Calculated properties

We ran r2SCAN on Ba2Ca3O5 (space group C2/m) and found that its volume per atom is 16.8 Å3/atom.

When CaPdSn (space group Pnma) is calculated with r2SCAN, the crystallographic density Dx is 6.48 g/cc, the energy relative to competing phases is -42 meV/atom, the crystal binding energy relative to isolated atoms is 3.99 eV per atom and the Fermi-level density of states is 0.37 per eV per atom.

When Ag2Zn (space group I4/mmm) (NM calculation) is calculated with r2SCAN+rVV10, the crystallographic density Dx is 9.86 g/cc, the crystal binding energy relative to isolated atoms is 2.70 eV per atom and the Fermi-level density of states is 0.238 per eV per atom.

We ran r2SCAN+U on Ti2NbO5 (space group C2/m) and found that its volume per atom is 11.8 Å3/atom.

We ran HSE06 on CaZn3Fe8O16 (space group C2) and found that its computed energy gap is 2.58 eV.

When Sr2RuNbO6 (space group P21/c) is calculated with r2SCAN+DMFT at 600 K, the proportion of states on the magnetic ions at the poorer edge of the DMFT band gap, defined as 0 if the gap is absent or set by a broad band is 76 %.

We ran PBEsol on CrRuPt4 (space group Pmmm) and found that its bulk modulus is 278 GPa.

We ran r2SCANh on MnHfO3 (space group R-3) and found that its formation energy is -3.07 eV per atom.

When Sr3Tm2Si5 (space group P21/m) is calculated with r2SCAN, the crystallographic density Dx is 4.95 g/cc and the Fermi-level density of states is 0.386 per eV per atom.

When Mn2BeSi3 (space group P4mm) is calculated with r2SCAN, the crystallographic density Dx is 5.34 g/cc, the energy relative to competing phases is 5 meV/atom and the crystal binding energy relative to isolated atoms is 4.32 eV per atom.

When NiWN2 (space group P63/mmc) is calculated with r2SCAN, the formation energy is -0.32 eV per atom.

When Be7O4N2 (space group P63/mmc) is calculated with diffusion Monte Carlo on cohesion (with LDA's fixed nodes, against r2SCAN+rVV10), the diffusion Monte Carlo correction to the cohesive energy is -0.28 eV per atom.

We ran r2SCAN on Hf2CuSi3 (space group Cmcm) and found that its magnetic moment is 0.00 μB/atom.

When CoAl2S4 (space group I-4) is calculated with r2SCAN+rVV10, the volume per atom is 20.3 Å3/atom.

We ran r2SCAN on MnPdGe2 (space group Pmn21) and found that its max. atomic moment is 3.27 μB, its saturation magnetic polarisation Js is 0.54 T, its modulus of the electron spin polarization P(EF) is 29 % and its energy of the lowest non-ferromagnetic order relative to the ferromagnetic state is 11 meV per magnetic atom.

When NiZn2Al (space group P4/mmm) is calculated with r2SCAN, the volume per atom is 12.8 Å3/atom.

We ran r2SCAN+rVV10 on AgRuO(PO4) (space group Pnma) and found that its formation energy is -1.46 eV per atom.

When AlBO3 (space group C2/c) is calculated with derived from r2SCAN and from diffusion Monte Carlo on cohesion (with LDA's fixed nodes), the DMC atomization energy per unit volume is 0.863 eV/Å³.

When AlCrO4F (space group P212121) is calculated with r2SCAN+rVV10, the volume per atom is 13.0 Å3/atom.

We ran r2SCAN on Cr5B2 (space group I4/mcm) and found that its computed energy gap is 0.00 eV.

We ran r2SCAN+U on LiNbO3-type MnSnO3 and found that its G is 81 GPa and its E is 212 GPa.

We ran HSE06+D3 on Sc2SnSb2S8 (space group C2/m) and found that its computed energy gap is 1.37 eV.

We ran r2SCAN on V5O6 (space group C2/m) and found that its computed lowest direct bandgap is 0.31 eV.

In experiments on RhSi (P213), the formation enthalpy is -0.63312 eV/atom. In experiments on RhSi (P21/c), the volume is 13.04 Å³/atom (diffraction). We ran the learned potential PET-MAD, at its own relaxed structure and not DFT's on MnP-type RhSi and found that its MLIP-relaxed volume is 13.74 Å3/atom, its MLIP formation energy (MLIP-relaxed structures) is -0.842 eV per atom and its ML-potential decomposition energy (negative if stable, all structures relaxed with the same potential) is -49 meV/atom.